Calculated properties

With HSE06 hybrid DFT, we obtain for tetragonal KRb3Li4Te4 in I4mm ((001) biaxial strain, ε = -0.5%) an atomic volume of 31.7 Å3/atom. With PET-MAD-S 1.6 (machine-learned potential), we obtain for L10 AuCu in P4/mmm an atomic volume of 14.6 Å3/atom. In the lab, it shows a volume of 14.39 Å³/atom (diffraction).